Calculated properties

Q: What does DD-RSH-CAM give for orthorhombic Cu3 Nb1 S2 Te2 [Cmm2, orthorhombic]?
A: The theoretical widest DOS gap near the Fermi level E_F is 1.915 eV and the theoretical energy of the lowest unoccupied state relative to the highest occupied state is 1.915 eV.

Q: What does DFT-HSE06 give for a titanium atom occupying a germanium lattice site (site 1 of 2) in orthorhombic germanium disulfide [Fdd2, orthorhombic] (1 of 12 replaced)?
A: The theoretical widest DOS gap near the Fermi level E_F is 2.553 eV and the theoretical energy of the lowest unoccupied state relative to the highest occupied state is 2.553 eV.
In experiments on undoped GeS2 (amorphous), the optical gap is 3.2 eV (298 K, approximate).

Task: estimate the optB88-vdW result for scheelite-type calcium tungstate.
Answer: theoretical widest DOS gap near the Fermi level E_F 4.291 eV and theoretical energy of the lowest unoccupied state relative to the highest occupied state 4.291 eV

Q: What does DFT-HSE06 give for rhombohedral Ca3 Li1 O6 Sb1 [R-3c, rhombohedral]?
A: The theoretical widest DOS gap near the Fermi level E_F is 5.475 eV and the theoretical energy of the lowest unoccupied state relative to the highest occupied state is 5.475 eV.

Q: What does DD-RSH-CAM give for an aluminum atom occupying an arsenic lattice site (3-fold site) in α-arsenic tritelluride (1 of 12 replaced)?
A: The theoretical widest DOS gap near the Fermi level E_F is 0.742 eV and the theoretical energy of the lowest unoccupied state relative to the highest occupied state is 0.742 eV.
In experiments on undoped As2Te3 (monoclinic, C2/m), the band gap is 1.0 eV (0 K).

Q: What does DFT-HSE06 give for RbK2P [Fm-3m]?
A: The theoretical widest DOS gap near the Fermi level E_F is 1.642 eV and the theoretical energy of the lowest unoccupied state relative to the highest occupied state is 1.642 eV.

Q: What does DFT-HSE06 give for the neutral lithium interstitial in alpha-osmium tetraphosphide (calculated in a cell of 30 atoms)?
A: The theoretical widest DOS gap near the Fermi level E_F is 0.918 eV and the theoretical energy of the lowest unoccupied state relative to the highest occupied state is 0.000 eV.
As measured, undoped OsP4 (r, CdP4 type, P21/c) has a band gap of 0.4 eV (powder, 300 to 500 K, thermal gap, twice the resistivity activation energy, resistivity vs temperature).

Q: What does HSE12 give for an atomically thin sheet of indium(III) sulfide?
A: The theoretical widest DOS gap near the Fermi level E_F is 3.134 eV and the theoretical energy of the lowest unoccupied state relative to the highest occupied state is 3.134 eV.

Q: What does HISS give for a neutral indium-on-aluminum antisite in orthorhombic ordered In0.5Al0.5BP2 [Pmm2, orthorhombic] (calculated in a cell of 32 atoms)?
A: The theoretical widest DOS gap near the Fermi level E_F is 1.458 eV and the theoretical energy of the lowest unoccupied state relative to the highest occupied state is 1.458 eV.

Q: What does DFT-r2SCAN give for GaAlBAs3 [Imm2]?
A: The theoretical widest DOS gap near the Fermi level E_F is 0.998 eV and the theoretical energy of the lowest unoccupied state relative to the highest occupied state is 0.998 eV.

Q: What does HSE12 give for a chlorine atom occupying an oxygen lattice site in trigonal potassium sulfite [P-3m1, trigonal] (1 of 18 replaced) (remark: doubtful)?
A: The theoretical widest DOS gap near the Fermi level E_F is 3.087 eV.

Q: What does r²SCAN+D3(BJ)-ATM give for Rb substituting for K in Cs2KRhF6 [Fm-3m] (1 in 4)?
A: The theoretical widest DOS gap near the Fermi level E_F is 2.675 eV and the theoretical energy of the lowest unoccupied state relative to the highest occupied state is 2.675 eV.

Q: What does r²SCAN+D3(BJ)-ATM give for a cesium atom occupying a barium lattice site in monoclinic barium carbide [C2/c, monoclinic] (with 25% cesium)?
A: The theoretical widest DOS gap near the Fermi level E_F is 2.598 eV and the theoretical energy of the lowest unoccupied state relative to the highest occupied state is 0.000 eV.

Task: estimate the r²SCAN+D3(BJ) result for trigonal Hf1 S1 Se7 Sn3 [P3m1, trigonal].
Answer: theoretical widest DOS gap near the Fermi level E_F 0.797 eV and theoretical energy of the lowest unoccupied state relative to the highest occupied state 0.797 eV

Q: What does DFT-PBEsol give for a neutral indium-on-thallium antisite in monoclinic In1 K2 O4 Tl1 [P2/m, monoclinic] (calculated in a cell of 32 atoms)?
A: The theoretical widest DOS gap near the Fermi level E_F is 1.429 eV and the theoretical energy of the lowest unoccupied state relative to the highest occupied state is 1.429 eV.

Task: estimate the HISS result for the neutral sodium self-interstitial in orthorhombic Na3 O4 Pu1 [Fmmm, orthorhombic] (calculated in a cell of 32 atoms).
Answer: theoretical widest DOS gap near the Fermi level E_F 2.188 eV, theoretical energy of the lowest unoccupied state relative to the highest occupied state 0.894 eV, total magnetic moment per cell 13 μ_B and largest atomic spin magnetic moment 3.452 μ_B

Q: What does DFT-PBEsol give for a silver atom occupying a zirconium lattice site in tetragonal zirconium dioxide [P42/nmc, tetragonal] (with 12.5% silver)?
A: The theoretical widest DOS gap near the Fermi level E_F is 2.904 eV and the theoretical energy of the lowest unoccupied state relative to the highest occupied state is 0.145 eV.
In experiments on undoped ZrO2 (tetragonal, P42/nmc), the band gap is 5.8 eV.

Q: What does rSCAN give for a neutral vacant magnesium site in trigonal Ca4 H14 Mg3 [P31m, trigonal] (calculated in a cell of 63 atoms)?
A: The theoretical widest DOS gap near the Fermi level E_F is 3.092 eV and the theoretical energy of the lowest unoccupied state relative to the highest occupied state is 3.092 eV.

Q: What does DFT-HSE06 give for a neutral radium-on-cadmium antisite in tetragonal Cd1 F1 Ra1 Sb1 [P4/nmm, tetragonal] (calculated in a cell of 32 atoms)?
A: The theoretical widest DOS gap near the Fermi level E_F is 1.050 eV and the theoretical energy of the lowest unoccupied state relative to the highest occupied state is 1.050 eV.

Q: What does DFT-r2SCAN give for a bismuth atom occupying a tellurium lattice site (next to 2 Ba, 1 Ca and 3 Sr) in monoclinic ordered Ba0.25Sr0.5Ca0.25Te [P2/m, monoclinic] (1 of 16 replaced)?
A: The theoretical widest DOS gap near the Fermi level E_F is 1.143 eV and the theoretical energy of the lowest unoccupied state relative to the highest occupied state is 0.270 eV.

Q: What does PBE0 give for In4PAs3 [Pmn21]?
A: The theoretical widest DOS gap near the Fermi level E_F is 1.236 eV and the theoretical energy of the lowest unoccupied state relative to the highest occupied state is 1.236 eV.

Q: What does LC-ωPBE give for a lead atom occupying a gallium lattice site in tetragonal ordered LiIn0.5Ga0.5Se2 [I-4, tetragonal] (1 of 5 replaced) (remark: doubtful)?
A: The theoretical widest DOS gap near the Fermi level E_F is 4.952 eV.

Task: estimate the rev-vdW-DF2 result for a neutral vacant selenium site (site 4 of 4) in trigonal ordered In0.5Ga0.5Se [P3m1, trigonal] (calculated in a cell of 32 atoms).
Answer: theoretical widest DOS gap near the Fermi level E_F 0.270 eV and theoretical energy of the lowest unoccupied state relative to the highest occupied state 0.270 eV

Q: What does DFT-HSE06 give for a hafnium atom occupying a bismuth lattice site (site 2 of 2) in triclinic bismuth tantalate [P-1, triclinic] (1 of 4 replaced)?
A: The theoretical widest DOS gap near the Fermi level E_F is 3.821 eV, the theoretical energy of the lowest unoccupied state relative to the highest occupied state is 0.000 eV, the total magnetic moment per cell is 1 μ_B and the largest atomic spin magnetic moment is 0.300 μ_B.
When undoped BiTaO4 (P-1) is measured, the band gap is 3.06 eV (powder, UV-vis diffuse reflectance).

Q: What does DFT-r2SCAN give for a neutral vacant selenium site in tetragonal Br4 Cl2 Se1 Tl2 [I4/m, tetragonal] (calculated in a cell of 36 atoms) (remark: doubtful: the cell's symmetry or starting geometry may have kept it from a lower structure)?
A: The theoretical widest DOS gap near the Fermi level E_F is 0.838 eV and the theoretical energy of the lowest unoccupied state relative to the highest occupied state is 0.838 eV.

Task: estimate the DFT-HSE06 result for Si substituting for Al (site 2 of 2) in InAl3As4 [Pmm2] (1 in 12).
Answer: theoretical widest DOS gap near the Fermi level E_F 1.653 eV and theoretical energy of the lowest unoccupied state relative to the highest occupied state 0.000 eV

Q: What does r²SCAN+rVV10 give for a neutral vacant selenium site (next to 2 Cr, 1 Ga and 1 Zn) in rhombohedral Cr3 Ga1 Se8 Zn2 [R-3m, rhombohedral] (calculated in a cell of 28 atoms) (remark: not the ground state; doubtful: the moment doesn't fit the electron count, so bands are partly filled on this k-mesh)?
A: The theoretical widest DOS gap near the Fermi level E_F is 0.324 eV and the theoretical energy of the lowest unoccupied state relative to the highest occupied state is 0.000 eV.

Q: What does DFT-HSE06 give for a magnesium atom occupying an antimony lattice site in tetragonal Cu2 Li1 Sb1 Se4 [I-42m, tetragonal] (1 of 4 replaced)?
A: The theoretical widest DOS gap near the Fermi level E_F is 0.582 eV and the theoretical energy of the lowest unoccupied state relative to the highest occupied state is 0.000 eV.

Task: estimate the DFT-HSE06 result for a palladium atom occupying a tellurium lattice site in α-tellurium dioxide [P41212, tetragonal] (1 of 8 replaced).
Answer: theoretical widest DOS gap near the Fermi level E_F 1.685 eV and theoretical energy of the lowest unoccupied state relative to the highest occupied state 1.655 eV
In experiments on undoped TeO2 (α, P41212), the optical gap is 3.75 eV.

Q: What does PBE0 give for a neutral Te vacancy (site 2 of 3) in InGa3Te3S [P3m1] (32-atom cell)?
A: The theoretical widest DOS gap near the Fermi level E_F is 1.262 eV and the theoretical energy of the lowest unoccupied state relative to the highest occupied state is 1.262 eV.

Q: What does DFT-HSE06 give for a nitrogen atom occupying an oxygen lattice site in tetragonal Ga1 Ge1 Na1 O4 [I-4, tetragonal] (1 of 20 replaced)?
A: The theoretical widest DOS gap near the Fermi level E_F is 3.340 eV, the theoretical energy of the lowest unoccupied state relative to the highest occupied state is 3.340 eV, the total magnetic moment per cell is 1 μ_B and the largest atomic spin magnetic moment is 0.690 μ_B.

Task: estimate the rev-vdW-DF2 result for Te substituting for Ge in rutile GeO2 [P42/mnm] (12.5% Te).
Answer: theoretical widest DOS gap near the Fermi level E_F 0.773 eV and theoretical energy of the lowest unoccupied state relative to the highest occupied state 0.773 eV
Experiment gives undoped GeO2 (rutile, P42/mnm) a band gap of 4.68 eV.